Simulation summary

BiLi2LuTe4 [P2/m, no. 10] by AM05 -> volume 28.0 Å³ per atom
InGa4N4Sb [Cm] by HSE06 -> theoretical band gap 0.00 eV
IrLu [P6_3/mmc, no. 194] by r²SCAN+D3(BJ)+SOC -> volume 21.3 Å³ per atom [measured: IrLu (Pm-3m): volume = 18.50 Å³/atom (diffraction)]
3R-indium monoselenide, -1% uniaxial deformation along [1-100] by GW (G₀W₀@HSE06) -> theoretical band gap 1.66 eV [measured: unstrained InSe (rhombohedral, R3m): band gap = 1.32 eV (indirect)]